Calculated properties

When Mg₂NH (R3̄m) is calculated with PBEsol, the theoretical smallest direct gap is 1.915 eV.
When Zr2InN (P63/mmc) is calculated with r²SCAN, the lattice constant a is 3.292 Å, the lattice constant c is 14.90 Å, the density is 7.395 g/cm³, the mean distance to the nearest neighbour is 2.486 Å, the shortest distance from Zr to its first shell of neighbours is 2.275 Å and the longest distance from Zr to its first shell of neighbours is 2.275 Å. Measurements on Zr2InN (P63/mmc) find a = 3.27, c = 14.83 Å (MAX phase) and a density of 7.53 g/cm³ (theoretical density from lattice parameters).
When CuO (P42/mmc) (-2.4% uniaxial strain along [100]) is calculated with TM, the volume is 10.7 Å³/atom. As measured, unstrained CuO (C2/c) has a volume of 9.85 Å³/atom (diffraction).
We ran PBEsol on Zn₂ScSbS₆ (R3) and found that its elastic Debye temperature is 309.8 K.